{"formula": "barium hexafluoronickelate(IV)", "sg": "R-3m", "xc": "r²SCAN+U", "remark": "has imaginary modes", "high-frequency dielectric constant": 2.87, "refractive index": 1.69, "birefringence Δn": 0.058, "normal-incidence reflectance below the band gap": 0.066, "electronic polarizability volume [Å³ per formula unit]": 9.88, "maximum polar-mode LO frequency ωLO [1/cm]": 686}
{"formula": "Mg2MnF6", "sg": "P-31m", "xc": "HSE06 hybrid DFT", "high-frequency dielectric constant": 2.05, "refractive index": 1.43, "birefringence Δn": 0.008, "normal-incidence reflectance below the band gap": 0.031, "electronic polarizability volume [Å³ per formula unit]": 6.38}
{"formula": "AgAlP2S6", "sg": "C2", "xc": "HSE06 hybrid DFT", "high-frequency dielectric constant": 5.71, "refractive index": 2.39, "birefringence Δn": 0.521, "normal-incidence reflectance below the band gap": 0.168, "electronic polarizability volume [Å³ per formula unit]": 29.6}
{"formula": "Sr3Ge2As4", "sg": "P2_1/c", "xc": "r²SCAN and r²SCAN+rVV10", "high-frequency dielectric constant": 9.73, "ionic contribution to the dielectric constant": 6.20, "refractive index": 3.12, "birefringence Δn": 0.270, "normal-incidence reflectance below the band gap": 0.265, "electronic polarizability volume [Å³ per formula unit]": 43.4}
{"formula": "Ag2MgSnS4", "sg": "I-4", "xc": "HSE06 hybrid DFT", "high-frequency dielectric constant": 5.34, "refractive index": 2.31, "birefringence Δn": 0.033, "normal-incidence reflectance below the band gap": 0.157, "electronic polarizability volume [Å³ per formula unit]": 27.0}
{"formula": "LaAu3Sc4O12", "sg": "Im-3", "xc": "HSE06 hybrid DFT", "high-frequency dielectric constant": 5.15, "refractive index": 2.27, "birefringence Δn": 0.000, "normal-incidence reflectance below the band gap": 0.151, "electronic polarizability volume [Å³ per formula unit]": 33.5}
{"formula": "α-PbO2-type zinc fluoride", "expt.": "ZnF2 (rutile, P42/mnm): refractive index 1.497 (single crystal)", "xc": "r2SCAN meta-GGA", "high-frequency dielectric constant": 2.44, "ionic contribution to the dielectric constant": 5.53, "refractive index": 1.56, "birefringence Δn": 0.018, "normal-incidence reflectance below the band gap": 0.048, "electronic polarizability volume [Å³ per formula unit]": 2.63}
{"formula": "Er3O2F5", "sg": "Pnma", "xc": "HSE06 hybrid DFT", "high-frequency dielectric constant": 2.81, "refractive index": 1.68, "birefringence Δn": 0.045, "normal-incidence reflectance below the band gap": 0.064, "electronic polarizability volume [Å³ per formula unit]": 11.1}
{"formula": "C7H7ClCoN2O4", "sg": "C2/c", "xc": "r²SCAN+rVV10 and HSE06", "high-frequency dielectric constant": 2.75, "ionic contribution to the dielectric constant": 2.55, "refractive index": 1.66, "birefringence Δn": 0.205, "normal-incidence reflectance below the band gap": 0.061, "electronic polarizability volume [Å³ per formula unit]": 19.5}
{"formula": "cesium dichloroiodide", "sg": "R-3m", "expt.": "refractive index 1.611 (at 589 nm, in the basal plane, grain immersion in white light)", "xc": "r²SCAN and r²SCAN+rVV10", "high-frequency dielectric constant": 3.36, "ionic contribution to the dielectric constant": 3.60, "refractive index": 1.83, "birefringence Δn": 0.474, "normal-incidence reflectance below the band gap": 0.087, "electronic polarizability volume [Å³ per formula unit]": 14.4}
{"formula": "Ba2InAsS5", "sg": "Cmc21", "xc": "HSE06 hybrid DFT", "high-frequency dielectric constant": 6.37, "refractive index": 2.52, "birefringence Δn": 0.423, "normal-incidence reflectance below the band gap": 0.187, "electronic polarizability volume [Å³ per formula unit]": 35.5}
{"formula": "Au3SbS3", "sg": "R3c", "xc": "HSE06 hybrid DFT", "high-frequency dielectric constant": 8.85, "refractive index": 2.97, "birefringence Δn": 0.019, "normal-incidence reflectance below the band gap": 0.247, "electronic polarizability volume [Å³ per formula unit]": 27.7}
{"formula": "ZrTiF6", "sg": "R-3m", "xc": "HSE06 hybrid DFT", "high-frequency dielectric constant": 2.43, "refractive index": 1.56, "birefringence Δn": 0.015, "normal-incidence reflectance below the band gap": 0.048, "electronic polarizability volume [Å³ per formula unit]": 10.9}
{"formula": "AgBS2", "sg": "P2_1", "xc": "HSE06 hybrid DFT", "high-frequency dielectric constant": 5.51, "refractive index": 2.35, "birefringence Δn": 0.340, "normal-incidence reflectance below the band gap": 0.162, "electronic polarizability volume [Å³ per formula unit]": 11.0}
{"formula": "10H-ZnS", "sg": "P63mc", "expt.": "ZnS (F-43m): electronic permittivity 5.13; ZnS (wurtzite, P63mc): size of the birefringence 0.004 (single crystal, at 1400 nm); ZnS (zincblende, F-43m): refractive index 2.25 (at 10600 nm)", "xc": "HSE06 hybrid DFT", "high-frequency dielectric constant": 5.13, "refractive index": 2.27, "birefringence Δn": 0.005, "normal-incidence reflectance below the band gap": 0.150, "electronic polarizability volume [Å³ per formula unit]": 5.42}
{"formula": "orthorhombic nickel arsenate", "xc": "HSE06 hybrid DFT", "high-frequency dielectric constant": 3.82, "refractive index": 1.95, "birefringence Δn": 0.019, "normal-incidence reflectance below the band gap": 0.104, "electronic polarizability volume [Å³ per formula unit]": 15.8}